Computed values

formula & symmetry & case & theory & remark & result & expt. \\
\hline
Hf4CoIr3Sb4 & P-43m & ε = +3% along [111], all other strain components zero & r²SCAN & - & electron effective mass 1.76 m_0 & - \\
AlIn3P4 & P-43m & - & MS2 & - & atomic volume 24.2 Å3/atom & - \\
InGa2N3 & R3 & biaxial ε_∥ = +2.4%, (0001) plane & mBJ & - & calculated smallest direct gap 1.737 eV & - \\
GeSi7C8 & P3m1 & - & GGA-PBEsol & doubtful: it includes the strain energy of another functional's geometry & formation energy from the elements -0.15 eV/atom & - \\
CuCrSnS4 & Imma & shear strain of +1.5% between the [100] and [001] directions & GGA-PBEsol & - & net magnetization 0.00 μB/atom & - \\
calcite-type zinc(II) carbonate & - & - & r²SCAN & - & electron effective mass 0.70 m_0 & - \\
ScSb3Se4Te2 & R3m & ε_[0001] = -1%, uniaxial & PBE+D3(BJ) & - & cell length a 4.057 Å; lattice parameter c 56.76 Å; calculated density 6.041 g/cm^3; average nearest-neighbor distance 2.849 Å; smallest first-neighbour distance of scandium 2.673 Å; longest Sc bond length in the first coordination shell 2.833 Å & - \\
Mg3Au & P6_3/mmc & biaxial ε_∥ = -1.6%, (0001) plane & GGA-PBE & - & (0001) out-of-plane strain 0.762 % & - \\
InNbS4 & I-4 & - & GGA-PBEsol & - & calculated density 3.562 g/cm^3; average nearest-neighbor distance 2.311 Å; cell length a 5.495 Å; lattice parameter c 10.37 Å; average distance from the In site to its 4 nearest neighbors 2.474 Å & - \\
Ge5Si9 & R3m & -1% biaxial strain in the (10-10) plane & GGA-PBEsol & - & E(ε) − E(0) 2.576 meV atom⁻¹; mean in-plane stress (negative in compression) -1.962 GPa & - \\
HfTaSi2O8 & C2/m & biaxial ε_∥ = -2.25%, (100) plane & r²SCAN+D3(BJ) & - & cell length a 14.91 Å; b-axis lattice constant 2.839 Å; lattice parameter c 6.770 Å; calculated density 6.302 g/cm^3; average nearest-neighbor distance 1.754 Å; smallest first-neighbour distance of tantalum 1.952 Å & - \\
wurtzite indium mononitride & - & biaxial ε_∥ = +3%, (10-10) plane & PBE+D3 & - & frequency of the lowest Γ-point optical mode (negative values denote imaginary frequencies) 79.94 cm^-1 & - \\
InGa3Se2S2 & P3m1 & ε_[1-100] = +1.5%, uniaxial & PBE+D3(BJ) & - & E(ε) − E(0) 1.363 meV atom⁻¹; σ (uniaxial, tension positive) 1.202 GPa & - \\
wurtzite ZnS & P63mc & -3% uniaxial strain along [11-20] & Stillinger-Weber (force field) & - & atomic volume 19.6 Å3/atom & unstrained ZnS (P63mc): volume 19.81 Å³/atom (diffraction) \\
Ba2SrTi3O9 & P4mm & - & r²SCAN & - & hole effective mass m_h* harmonically averaged over directions 1.255 m_0 & - \\
Ga2AlP3 & I-4m2 & at the lattice parameters of Ga2AlAs3 & HSE06@PBE & - & calculated E_g 2.00 eV & - \\